Calculated properties

Calculations on half-Heusler ZrNiSn with BLYP yield a Poisson's ratio (Hill average) of 0.260, a longitudinal speed of sound in a polycrystal of 5.190 km/s, a transverse speed of sound in a polycrystal of 2.957 km/s and an elastic Debye temperature of 359.3 K. As measured, it has a Poisson's ratio of 0.262 (half-Heusler, polycrystal, RUS) and a Debye temperature of 398 K (from elastic constants, speeds of sound).

With r2SCAN meta-GGA, we obtain for Ta₃Ru₃GeSi₂ [P6̄2m, No. 189] a calculated band gap of 0.00 eV.

Calculations on SrSnO3 [Imma] (-1% biaxial strain in the (100) plane) with GGA-PBEsol yield a mean electron effective mass of 0.35 m_e.

With r2SCAN meta-GGA, we obtain for Hf₂Ti₄PdSb [Pm, No. 6] a lattice constant a of 5.242 Å, a lattice constant b of 5.222 Å, a lattice constant c of 5.290 Å, a density of 8.906 g/cm³, a mean distance to the nearest neighbour of 2.634 Å and a β of the conventional cell of 90.14 °.

With HSE06 hybrid DFT, we obtain for TiB [Pnma] a calculated band gap of 0.00 eV. Experiment gives it a band gap of 0 eV (a metal, no gap).

Calculations on Hf₄TiS₅Se₅ [P3m1, No. 156] (+2% biaxial strain in the (0001) plane, other dimensions held) with rVV10 yield an energy relative to the unstrained cell of 8.461 meV/atom and a mean in-plane stress, positive in tension of 2.758 GPa.

Calculations on MnTi₂S₄ [C2/m, No. 12] (at 2 GPa) with GGA-PBEsol yield a lattice constant a of 12.59 Å, a lattice constant b of 3.296 Å, a lattice constant c of 5.776 Å, a density of 4.343 g/cm³, a mean distance to the nearest neighbour of 2.344 Å and a mean distance from the Mn site to its 6 nearest neighbours of 2.335 Å.

Calculations on B₇N₅P₂ [I4̄m2, No. 119] with GGA-PBEsol yield a mean electron effective mass of 0.81 m_e.

With GGA-PBEsol, we obtain for Y₂Pt₃PdZn₂ [P3m1, No. 156] a density of states within about 0.2 eV of the Fermi level of 0.393 states/eV per atom, a shear modulus (Hill average) of 47.24 GPa, a Young's modulus (Hill average) of 126.8 GPa, an elastic constant C11 of 204.9 GPa, an elastic constant C12 of 117.9 GPa and an elastic constant C13 of 91.90 GPa.

Calculations on LaBi₂ [Cmmm, No. 65] with SevenNet-l3i5 (machine-learned potential) yield a formation energy of -0.74 eV/atom.

Calculations on W₂AlPt [Pmmm, No. 47] with LAK yield a density of states within about 0.2 eV of the Fermi level of 0.439 states/eV per atom and a mean Fermi velocity of 3.731 10⁵ m/s.

Calculations on Hf₂ZrTiO₈ [C2/m, No. 12] (+1.5% biaxial strain in the (001) plane) with r2SCAN meta-GGA yield a hole mass (harmonic mean over directions) of 2.114 m_e, an energy relative to the unstrained cell of 5.240 meV/atom and a mean in-plane stress, positive in tension of 4.806 GPa.

Calculations on Ga₆IrTeSe [P6̄2c, No. 190] with PET-MAD-S 1.6 (machine-learned potential) yield a formation energy of -0.12 eV/atom.

With MACE-MPA-0 (machine-learned potential), we obtain for CdSn3Se4 [R-3m] (R3m order with 12% unlike pairs) an energy relative to the R-3m order of 0.513 meV/atom.

Calculations on CoCrH₆ [R3̄, No. 148] with GGA-PBEsol yield a volume of 5.8 Å³/atom.

Calculations on Pt₄Au₃ [R3, No. 146] (on the lattice of Pt4Cu3) with r2SCAN meta-GGA yield a calculated band gap of 0.00 eV.

With PET-MAD-S 1.6+D3(BJ) (machine-learned potential), we obtain for BaSrP₂F₁₀ [Imm2, No. 44] a lowest optical phonon at the zone centre (negative if imaginary) of -149.6 cm⁻¹.

Calculations on Pb5Mg2Se2Te5 [R3m] with DFT-LDA (remark: doubtful: it includes the strain energy of another functional's geometry) yield a formation energy of -0.58 eV/atom.

With evGW@r²SCAN, we obtain for GeSe₂ [I4̄2d, No. 122] (+0.8% biaxial strain in the (001) plane) a calculated band gap of 3.39 eV. In experiments on unstrained GeSe2 (amorphous), the optical gap is 2.2 eV (optical absorption).

With GW (G0W0 from PBEsol), we obtain for Rb₃NbO₄ [I4̄2m, No. 121] (+3% biaxial strain in the (100) plane) a calculated band gap of 4.95 eV.

Calculations on Pb₂SeS [P4̄m2, No. 115] with GGA-PBEsol (remark: doubtful: the gap is so narrow that the bands may be inverted) yield a mean electron effective mass of 0.44 m_e.

Calculations on MoSe₂ [P6̄m2, No. 187] (at 0.5 GPa) with rev-vdW-DF2 yield a hole mass (harmonic mean over directions) of 1.324 m_e and a median energy of the optical transitions of 3.572 eV. In experiments on MoSe2 (P63/mmc), the hole mass is 0.6 m_e (monolayer, 80 K, micro-ARPES).

Calculations on InRuO3 [Pnma] with SevenNet-0 (machine-learned potential) yield a formation energy of -1.11 eV/atom.

Calculations on Mg₃TaO₄ [Cmmm, No. 65] (on the lattice of Mg3VO4) with GGA-PBEsol yield a density of states within about 0.4 eV of the Fermi level of 0.294 states/eV per atom, a shear modulus (Hill average) of 101.8 GPa, a Young's modulus (Hill average) of 262.9 GPa, a Poisson's ratio (Hill average) of 0.291, a longitudinal speed of sound in a polycrystal of 7.004 km/s and a transverse speed of sound in a polycrystal of 3.799 km/s.